monoclinic HfGeSi₂O₈ in Pm, monoclinic was studied in GW (G₀W₀@PBE), where its theoretical electronic band gap equals 3.97 eV.

beta-SnSe in Cmcm, orthorhombic was studied in rev-vdW-DF2, where its maximum distance from Sn to its first-shell neighbors equals 3.025 Å.

Within MS2, rhombohedral AlGaSc₂O₆ in R3, rhombohedral is found to have a hole effective mass (harmonic mean over directions) of 1.563 m_0.

orthorhombic SiGe in Ama2, orthorhombic (+1.5% shear, axes [001] and [010]) was studied in Tersoff (force field) (remark: without LO-TO splitting), where its highest phonon wavenumber at q = 0 (without LO–TO splitting) equals 498 cm^-1. Experimentally, Si0.5Ge0.5 (diamond-type random alloy, Fd-3m) has a highest zone-centre phonon of 490 cm⁻¹ (film, 300 K, Raman scattering).

Within PBEsol, MgCdW2O8 in P2 is found to have a CBM effective mass of 2.53 m_0.

orthorhombic Ti₂Pb₄Sb₂O₁₃ in Imm2, orthorhombic ((100) in-plane biaxial strain of +1.5%, no out-of-plane cell relaxation) was studied in PBE (remark: doubtful), where its hole effective mass (harmonic mean over directions) equals 1.087 m_0.

tetragonal Pt₂SrAs₂ in P4/nmm, tetragonal ([100] axis strained uniaxially by +1.5%) was studied in PBE, where its volume equals 20.6 Å3/atom.

tetragonal ScSi₂NbO₈ in I-4m2, tetragonal ((001) in-plane biaxial strain of +3.6%, no out-of-plane cell relaxation) was studied in PBE, where its hole effective mass (harmonic mean over directions) equals 2.357 m_0, its strain energy per atom equals 32.14 meV per atom and its ⟨σ∥⟩ (tension positive) equals 12.13 GPa.